First-principles data

We ran DFT-HSE06 on Ti6C (space group No. 162) (fixed Ti6N cell) and found that its lowest optical phonon at the zone centre (negative if imaginary) is 154.5 cm⁻¹. When La3CuSnSe7 (space group No. 173) (under biaxial strain of -1.2% in the (0001) plane) is calculated with DFT-r2SCAN (remark: without LO-TO splitting), the top optical phonon is 255 cm-1. When KScGeBr3Cl3 (space group P1) is calculated with DFT-PBEsol, the bulk modulus is 15 GPa. When Ti2Pd3 (space group No. 12) is calculated with DFT-PBEsol, the volume is 14.9 Å³/atom. Experiment gives Ti2Pd3 (Cmcm) a volume of 15.33 Å³/atom (diffraction). We ran HSE06+D3 on Hf3Se5Te (space group R3) and found that its computed band gap is 0.87 eV. When ZrSn2S3Se3 (space group No. 156) is calculated with rVV10, the bulk modulus is 36 GPa. We ran PET-MAD-S 1.6 (machine-learned potential) on ordered InP0.2As0.4Sb0.4 (space group No. 160) and found that its shear modulus (Hill average) is 23.38 GPa, its Young's modulus (Hill average) is 60.89 GPa, its elastic constant C11 is 85.58 GPa, its elastic constant C12 is 35.23 GPa, its elastic constant C13 is 30.87 GPa and its elastic constant C33 is 97.32 GPa. When NaAg2BiBr3Cl3 (space group No. 1) is calculated with evGW@r2SCAN, the computed band gap is 4.82 eV. We ran vdW-DF3-opt1 on ordered Mg0.5Zn0.5InF3 (space group No. 225) and found that its volume is 13.6 Å³/atom. When Ag6As2O6SeS (space group No. 146) is calculated with DFT-r2SCAN (remark: doubtful), the static permittivity is 11.5. We ran DFT-PBEsol on ordered Hf0.5Zr0.5RhP (space group No. 160) and found that its bulk modulus is 177 GPa. When zinc-blende gallium antimonide (space group No. 216) is calculated with DFT-PBEsol, the mean lattice thermal conductivity at 300 K is 32.04 W/(m K) and the mean lattice thermal conductivity at 300 K with a single isotope of each element is 32.91 W/(m K). In the lab, it shows a thermal conductivity of 40 W/(m K) (300 K). We ran rVV10 on TiWS3Se (space group No. 156) and found that its energy of formation is -0.98 eV/atom. When LiRuCl6 (space group R-3) is calculated with DFT-r2SCAN (remark: not the ground state; doubtful), the hole mass (harmonic mean over directions) is 2.233 m_e. We ran HLE16 on LiCu2VS3Se (space group Cm) and found that its mean electron mass is 3.36 m_e. When ordered Ba0.5Ca0.5CuSi (space group No. 164) is calculated with DFT-PBEsol, the density of states within about 0.2 eV of the Fermi level is 0.685 states/eV per atom, the shear modulus (Hill average) is 28.69 GPa, the Young's modulus (Hill average) is 74.66 GPa, the elastic constant C11 is 113.3 GPa, the elastic constant C12 is 60.76 GPa and the elastic constant C13 is 38.88 GPa. We ran DFT-HSE06 on Ga4AlPAs4 (space group R3m) (-2.25% biaxial strain in the (0001) plane, other dimensions held) (remark: without LO-TO splitting) and found that its top optical phonon is 457 cm-1. When BiSe2 (bismuth diselenide) (space group No. 72) is calculated with DFT-r2SCAN, the density of states within about 0.4 eV of the Fermi level is 0.223 states/eV per atom. We ran PET-MAD-S 1.6 (machine-learned potential) on BaLaCuS2Se (space group Cmcm) and found that its lowest optical phonon at the zone centre (negative if imaginary) is 44.96 cm⁻¹. We ran DFT-r2SCAN on Zr2NbN3 (space group No. 71) and found that its energy of formation is -1.67 eV/atom. We ran DFT-r2SCAN on CaZn2GaAl (space group No. 5) and found that its lattice constant a is 5.829 Å, its lattice constant b is 11.10 Å, its lattice constant c is 4.104 Å, its density is 4.710 g/cm³, its mean distance to the nearest neighbour is 2.644 Å and its mean distance from Zn to its 5 nearest neighbours is 2.594 Å. We ran DFT-PBEsol on Sc3AgGa5 (space group No. 189) and found that its volume is 17.4 Å³/atom. We ran SCAN on TiNbMoPt (space group No. 216) (fixed TiNbMoCo cell) and found that its density of states within about 0.2 eV of the Fermi level is 0.805 states/eV per atom and its mean Fermi velocity is 3.640 10⁵ m/s. We ran DFT (LDA) on ReNi8 (space group I4/mmm) and found that its energy of formation is -0.04 eV/atom.